rVV10 run on MoSe2 (R3m, no. 160), fixed MoS2 cell (remark: without LO-TO splitting) finished: highest-frequency Γ mode without LO–TO splitting = 347 1/cm [lab value: MoSe2 (2H, P63/mmc): highest zone-centre phonon = 353 cm⁻¹ (few layers, film, 2 layers, 300 K, confocal Raman)]
r²SCAN run on B6N5P (Cm, no. 8) finished: formation enthalpy = -0.8 eV atom⁻¹
SevenNet-0 (machine-learned potential) run on ordered Sn0.3Ge0.3Si0.4 (Imm2, no. 44), uniaxial ε_[010] = +1.5%, ε⊥ = 0 finished: strain-induced change in total energy = 1.461 meV per atom, uniaxial stress (+ tensile, − compressive) = 1.205 GPa
r²SCANh run on O2Ti (Fd-3m, no. 227) finished: calculated direct gap Eg,dir = 4.674 eV [lab value: O2Ti (anatase, I41/amd): smallest direct gap = 3.5 eV]
PBE run on BaPtP (P213) finished: volume = 24 Å^3/atom
PBEsol run on Cu2O (Pn-3m) (remark: without LO-TO splitting) finished: highest-frequency Γ mode without LO–TO splitting = 664 1/cm [lab value: highest zone-centre phonon = 79 meV (Γ4- (Γ15-) mode)]
LDA run on MoTe2, 2D form, +3% in-plane uniaxial strain perpendicular to the shortest lattice vector finished: strain-induced change in total energy = 8.324 meV per atom, 2D uniaxial stress σ (positive in tension) = 2.491 N/m
PBE run on SnBiScSe4, sheet finished: mean 2D Young's modulus = 80.75 N/m